Simulation summary

crystal  space group  experiment  method  remark  result
K₄Pd(PO₄)₂  No. 2  -  DFT-HSE06  -  calculated least direct gap 4.08 eV
Sr₅Ag₂O₈  No. 139  -  DFT-HSE06  -  calculated least direct gap 2.34 eV
Al₂SiO₅  No. 58  band gap = 9.2 eV (andalusite, 300 K, normal-incidence specular reflectance)  DFT-HSE06  -  calculated least direct gap 6.83 eV
luzonite Ga3AlAs4  P-43m  Ga0.75Al0.25As (alloy, F-43m): band gap = 1.81 eV (film, 300 K, direct, reflectivity)  DFT-HSE06  -  calculated least direct gap 1.66 eV
CuIn5S8  C2  CuIn5S8 (alloy, Fd-3m): smallest direct gap = 1.62 eV (300 K, photoresponse edge of a surface barrier)  DFT-HSE06  -  calculated least direct gap 1.46 eV
ordered CuAlSe₁.₅S₀.₅  No. 5  -  DFT-HSE06  -  calculated least direct gap 2.46 eV; density 4.43 g/cm³; energy above competing phases 5 meV/atom
ordered Cd₀.₈Zn₀.₂Te  No. 160  Cd0.8Zn0.2Te (alloy, F-43m): optical gap = 1.57 eV (300 K, transmission cut-on energy, optical transmission); Cd0.8Zn0.2Te (alloy, F-43m): band gap = 1.57 eV (300 K, optical transmission cut-on)  HSE06+D3  -  calculated least direct gap 1.68 eV; calculated band gap with spin-orbit coupling 1.38 eV; density 5.94 g/cm³; energy above competing phases 13 meV/atom
magnesium metaborate (MgB₂O₄)  No. 60  -  DFT-HSE06  -  calculated least direct gap 7.38 eV
CdGaSbTe  No. 31  -  DFT-HSE06  -  calculated least direct gap 0.96 eV
barium magnesium tantalate (Ba₃MgTa₂O₉)  No. 194  Ba3MgTa2O9 (perovskite, P-3m1): density = 7.637 g/cm³ (theoretical density from lattice constants)  DFT-HSE06  -  calculated least direct gap 5.18 eV; density 7.31 g/cm³; energy above competing phases 26 meV/atom
Hf3Ni3Sb4  I-43d  -  DFT-HSE06  -  calculated least direct gap 0.98 eV
BiZrO₄  No. 2  -  DFT-HSE06  -  calculated least direct gap 2.11 eV; calculated band gap with spin-orbit coupling 2.11 eV
CrZr₂O₆  No. 2  -  r2SCAN+U  -  calculated least direct gap 0.34 eV
CaAg2O4  I41/a  -  DFT-HSE06  -  calculated least direct gap 2.64 eV; calculated band gap with spin-orbit coupling 2.50 eV
ordered Mg₀.₅Hg₀.₅O  No. 166  -  r2SCANh  -  calculated least direct gap 3.60 eV; calculated band gap with spin-orbit coupling 3.01 eV; density 8.05 g/cm³; energy above competing phases 8 meV/atom
tetraindium tritelluride (In₄Te₃)  No. 58  band gap = 0.46 eV  DFT-HSE06  -  calculated least direct gap 0.52 eV
Ca₂ScNbO₆  No. 14  -  DFT-HSE06  -  calculated least direct gap 4.91 eV; calculated band gap with spin-orbit coupling 4.89 eV
delafossite NdCuO₂  -  optical gap = 3.14 eV (powder)  DFT-HSE06  4f levels left out  calculated least direct gap 3.84 eV; calculated band gap with spin-orbit coupling 3.71 eV
Li₂TiV₂O₆  No. 12  -  r2SCAN+U  -  calculated least direct gap 0.97 eV
scheelite calcium tungstate  -  density = 6060 kg/m³  DFT-HSE06  -  calculated least direct gap 5.83 eV; calculated band gap with spin-orbit coupling 5.79 eV; density 6.05 g/cm³; energy above competing phases -115 meV/atom
ordered K₀.₅Na₀.₅NbO₃  No. 6  K0.5Na0.5NbO3 (alloy, Amm2): density = 4.46 g/cm³ (ceramic, hot pressed, 98.9% dense)  HSEsol  -  calculated least direct gap 3.72 eV; density 4.63 g/cm³; energy above competing phases 10 meV/atom
YAlTeO₆  No. 163  -  DFT-HSE06  -  calculated least direct gap 5.83 eV
CuZn2InSe4  I-42m  -  r2SCAN+rVV10  -  calculated least direct gap 0.70 eV
AgZnGaTe₃  No. 8  -  DFT-HSE06  -  calculated least direct gap 0.93 eV; calculated band gap with spin-orbit coupling 0.78 eV